First-principles data

Experiment gives Y2O3 (bcc, Ia-3) at ambient pressure a density of 5.03 g/cm³. Within hybrid DFT (HSE06), Gd2S3-type yttrium sesquioxide [Pnma, no. 62] (at 5 GPa) is found to have a unit-cell parameter a of 5.903 Å, a unit-cell parameter b of 3.281 Å, a lattice constant c of 12.73 Å, a mass density of 6.083 g/cc, a nearest-neighbor distance averaged over all atoms of 2.244 Å and a distance from oxygen to the closest atom in its first coordination shell of 2.207 Å.
Within DFT-PBEsol, Al5Pt2Ti [I4/mmm, no. 139] is found to have a C33 of 240.7 GPa, a C44 of 80.56 GPa, a ν (Hill average) of 0.269, a longitudinal wave speed c_L in a polycrystal of 5.441 km/s, a shear sound speed (polycrystalline) of 3.058 km/s and a θ_D^el of 410.6 K.
Cs2AuBi [Cmcm] (-1.5% biaxial strain in the (001) plane) was studied in PET-OMat-S (machine-learned potential), where its E_strained − E_unstrained equals 1.086 meV atom⁻¹ and its average in-plane stress (tensile positive) equals -0.311 GPa.
Within DFT (r2SCAN), V2Co3Pt [C2] (remark: doubtful) is found to have a volume of 12.4 Å³/atom.
Cs2Hg2Br2I3Cl [Pm] (-1.6% uniaxial strain along [001]) was studied in DFT (LDA), where its conduction-band effective mass equals 0.37 m₀.
PtAgRu6 [P4/mmm] was studied in r²SCAN+SOC, where its formation energy equals 0.34 eV atom⁻¹.
Sn2ZrSSe5 [P3m1, no. 156] was studied in rev-vdW-DF2, where its conduction-band effective mass equals 0.42 m₀.
Sn4NiAuPd2 [P-3m1, no. 164] was studied in mBEEF, where its volume equals 19.5 Å³/atom.
Ca4Ir4Ga2SiGe [I4mm] was studied in MS-B86bl (remark: doubtful: it includes the strain energy of another functional's geometry), where its formation energy equals -0.63 eV atom⁻¹.
Ni4PdPt3 [P4mm, no. 99] was studied in DFT (r2SCAN), where its magnetization M equals 0.60 μB per atom.
LiNaGeTeO6 [R3, no. 146] (on the lattice of NaLiTiTeO6) was studied in DFT-PBEsol, where its strong optical absorption onset E_onset at 10 μm⁻¹ equals 3.661 eV, its reflectance at 589 nm equals 11.35 %, its n(589 nm) equals 2.016, its k (589 nm) equals 0.000, its n(193 nm) equals 2.230 and its k (193 nm) equals 0.327.
Within GLLB-SC, CaIrO3-type aluminum(III) oxide [Cmcm, no. 63] is found to have a m_h* (harmonic average over directions) of 1.153 m₀.
Cd4AtI7 [Cm, no. 8] was studied in hybrid DFT (HSE06), where its theoretical VBM–CBM gap equals 2.87 eV.
Within hybrid DFT (HSE06), InScAu2S4 [P2221, no. 17] (on the lattice of Ag2ScInS4) is found to have a nearest-neighbor distance averaged over all atoms of 2.378 Å and a ⟨d⟩ from the Au site to its 4 NNs of 2.686 Å.
Within SCAN, PtRu2Lu3 [P4/mmm, no. 123] is found to have a density of electronic states g(E) within roughly 0.2 eV on either side of the Fermi level of 0.426 states/eV per atom.
Ta3TiC3Si [R3m, no. 160] was studied in MACE-MPA-0 (machine-learned potential), where its volume equals 12.3 Å³/atom.
Within r²SCAN+D3(BJ), C4H9PO4S [Pc, no. 7] (+1% uniaxial strain along [001]) is found to have a m_h* (harmonic average over directions) of 1.794 m₀, an E_strained − E_unstrained of 0.027 meV atom⁻¹ and a stress along the uniaxial loading direction (positive for tension) of 0.157 GPa.
B2 WMo [Pm-3m] (+1% biaxial strain in the (001) plane) was studied in optB88-vdW, where its volume equals 16.1 Å³/atom.
Na2VS2F [C2/m] was studied in DFT-PBEsol, where its volume equals 15.6 Å³/atom.
As measured, C12H12N2Te2 (P-1) at ambient pressure has a volume of 11.63 Å³/atom (93 K, diffraction). C12H12N2Te2 [P-1, no. 2] (at 4 GPa) was studied in rVV10, where its volume equals 9.5 Å³/atom.
Within DFT-PBEsol, Y2LaCaTe4 [Cmmm, no. 65] is found to have a density of electronic states g(E) within roughly 0.4 eV on either side of the Fermi level of 0.547 states/eV per atom and a total-energy difference E − E(ordered P2/m) of 19.25 meV atom⁻¹.
HgCdPb2Se4 [P3m1, no. 156] was studied in DFT (LDA), where its theoretical smallest direct gap equals 0.387 eV.
Within SevenNet-0 (machine-learned potential), Pb3AsO4F3 [P1] (remark: without LO-TO splitting) is found to have a maximum zone-center phonon frequency (no LO-TO splitting) of 780 cm⁻¹.
Ni4Pt4Fe [I4/mmm, no. 139] was studied in DFT (r2SCAN) (remark: doubtful: it includes the strain energy of another functional's geometry), where its formation energy equals -0.19 eV atom⁻¹.